{"compound": "scheelite YNbO4", "method": "DFT-LDA", "average volume per atom [Å³/atom]": 12, "experiment": "YNbO4 (C2/c): volume 12.22 Å³/atom (diffraction)"}
{"compound": "Cs2LiCrI6", "space_group": "P-3m1, trigonal", "system": "selenium-on-iodine substitution (Se_I), 1/18 substitution", "method": "r2SCAN meta-GGA", "remark": "doubtful", "net spin magnetic moment per cell [μB]": 8, "largest on-site spin moment [μB]": 3.192}
{"compound": "V2AuS4", "space_group": "Imm2", "system": "(100) surface, 4.7 Å film", "method": "DFT (PBEsol)", "γ_surf [J/m²]": 1.1}
{"compound": "Hf2Co4Ga3", "space_group": "C2/m, monoclinic", "method": "TASK", "magnetic moment [Bohr magnetons per atom]": 0.2}
{"compound": "K2Na2HgAs2", "space_group": "R-3m, rhombohedral", "system": "(0001)-oriented surface, slab thickness = 9.4 Å", "method": "DFT-LDA", "remark": "doubtful: it includes the strain energy of another functional's geometry", "γ_surf [J/m²]": 0.2}
{"compound": "1T-SiTe2", "system": "copper-on-silicon substitution (Cu_Si), 1/9 substitution", "method": "PBEsol+DMFT", "largest lasting magnetic moment of any d shell in the paramagnetic regime [μB]": 0.017, "max. instantaneous d moment [μB]": 0.401}
{"compound": "Pd2NiAu", "space_group": "P4/mmm, tetragonal", "system": "(110)-oriented surface, slab thickness = 7.9 Å", "method": "MACE-MPA-0 (machine-learned potential)", "γ_surf [J/m²]": 1.5}
{"compound": "Ge2As2Te5", "space_group": "P-3m1, trigonal", "system": "indium-on-tellurium substitution (In_Te) (next to 3 As), 1/20 substitution", "method": "r2SCAN+rVV10", "ΔE_sub [eV]": -0.1}
{"compound": "Mg2Cd3SeSTe3", "space_group": "C222_1, orthorhombic", "method": "HSE06 hybrid DFT", "average volume per atom [Å³/atom]": 31}
{"compound": "Sc3Si5", "space_group": "P31m, trigonal", "system": "neutral silicon vacancy (V_Si) (3-fold site), 24-atom simulation cell, Sc-rich chemical potentials", "method": "DFT (PBEsol)", "E_form [eV]": 0.1}
{"compound": "TiCu2F8", "space_group": "P-3m1", "method": "r2SCAN meta-GGA", "magnetic moment [Bohr magnetons per atom]": 0.2}
{"compound": "BaInGe", "space_group": "P3m1, trigonal", "system": "neutral interstitial carbon (C_i), supercell size: 27 atoms", "method": "r2SCAN meta-GGA", "N(E) within ~0.4 eV of E_F [states/eV per atom]": 0.358}
{"compound": "Ti6CuAl5", "space_group": "Cmmm, orthorhombic", "method": "DFT (PBEsol)", "N(E) within ~0.4 eV of E_F [states/eV per atom]": 0.907}
{"compound": "scheelite-type CaMoO4", "system": "rhodium-on-calcium substitution (Rh_Ca), 1/8 substitution", "method": "r2SCAN meta-GGA", "ΔE_sub [eV]": 8.3}
{"compound": "MnAuO3", "space_group": "P21/m", "system": "neutral O vacancy (next to 1 Au and 2 Mn), 30-atom cell, from the pure elements", "method": "DFT (PBEsol)", "remark": "not the ground state; doubtful: it relaxed to a cell whose proportions differ from the given one's by over 8%", "E_form [eV]": 2.4}
{"compound": "Ba3Mg2In7", "space_group": "R-3m", "method": "DFT-LDA", "remark": "doubtful: it includes the strain energy of another functional's geometry", "E_form [eV/atom]": -0.5}
{"compound": "Zr2Ti4NbN7", "space_group": "Immm, orthorhombic", "system": "manganese-on-titanium substitution (Mn_Ti) (site 1 of 2), dopant: Mn, 12.5%", "method": "r2SCAN meta-GGA", "N(E) within ~0.4 eV of E_F [states/eV per atom]": 0.369, "DOS spin polarization near E_F [%]": -1.09, "net spin magnetic moment per cell [μB]": 4.505, "largest on-site spin moment [μB]": 4.022}
{"compound": "Sc12Al4PO23", "space_group": "P1, triclinic", "method": "r2SCAN meta-GGA", "largest on-site spin moment [μB]": 0.454}
{"compound": "CrPt4Cu3", "space_group": "C2/m", "system": "Au substituting for Cu (next to 4 Cr and 8 Pt), 1 in 12", "method": "HSE06 hybrid DFT", "remark": "doubtful: it includes the strain energy of another functional's geometry", "ΔE_sub [eV]": 0.6}
{"compound": "Tl2SeBr6", "space_group": "I4/m", "system": "(101) surface, 11.8 Å film", "method": "HSE06 hybrid DFT", "avg. NN distance r_NN [Å]": 2.744, "separation of the film's two opposite outermost atomic planes [Å]": 9.210, "shortest interatomic contact [Å]": 2.498}
{"compound": "TaRu3Co2Al4", "space_group": "Amm2, orthorhombic", "method": "DFT (PBEsol)", "E_form [eV/atom]": -0.6}
{"compound": "CsCdVCl6", "space_group": "P312, trigonal", "system": "neutral chlorine interstitial (Cl_i), 27-atom supercell, referenced to the pure elements", "method": "r2SCAN+D3(BJ)", "remark": "doubtful: the cells may be in different spin or electronic states, so their differences needn't come from the stated change", "E_form [eV]": -0.7}
{"compound": "Ta2Ti3C5", "space_group": "R-3m, rhombohedral", "method": "HSE06 hybrid DFT", "N(E) within ~0.4 eV of E_F [states/eV per atom]": 0.201}
{"compound": "VNbO4", "space_group": "I4_1/a, tetragonal", "system": "(001)-oriented surface, slab thickness = 5.1 Å", "method": "BEEF-vdW", "WF [eV]": 4.9}
{"compound": "WMn2Si", "space_group": "P4/mmm, tetragonal", "system": "germanium-on-silicon substitution (Ge_Si), 1/8 substitution", "method": "r2SCAN meta-GGA", "ΔE_sub [eV]": 1.0}
{"compound": "Hf3Zr3GaSb2", "space_group": "P-62m", "method": "rev-vdW-DF2", "N(E) within ~0.4 eV of E_F [states/eV per atom]": 0.418}
{"compound": "KRh2P2", "space_group": "I4/mmm, tetragonal", "system": "(100)-oriented surface, slab thickness = 3.9 Å", "method": "MS-B86bl", "N(E) within ~0.2 eV of E_F [states/eV per atom]": 0.864}
{"compound": "CdSnCl6", "space_group": "R-3", "system": "(11-20) surface, 9.4 Å film", "method": "revTPSS", "CBM depth below vacuum [eV]": 6.1}
{"compound": "La3NTeSe", "space_group": "P2_1/m, monoclinic", "system": "(010)-oriented surface, slab thickness = 4.2 Å", "method": "r2SCAN+SOC", "N(E) within ~0.2 eV of E_F [states/eV per atom]": 0.799}
{"compound": "NbRu3Ge2", "space_group": "P4/mmm, tetragonal", "system": "(110)-oriented surface, slab thickness = 4.2 Å", "method": "r2SCAN+D3(BJ)+SOC", "γ_surf [J/m²]": 2.1}
{"compound": "CaPtPdAl2", "space_group": "P4/nmm, tetragonal", "system": "neutral calcium vacancy (V_Ca), 40-atom supercell, referenced to the pure elements", "method": "HSE06 hybrid DFT", "remark": "doubtful: it includes the strain energy of another functional's geometry", "E_form [eV]": 3.1}
{"compound": "InSb", "space_group": "P3m1, trigonal", "system": "arsenic-on-indium substitution (As_In), 1/18 substitution", "method": "DFT (PBEsol)", "remark": "doubtful", "net spin magnetic moment per cell [μB]": 0.211, "largest on-site spin moment [μB]": 0.015}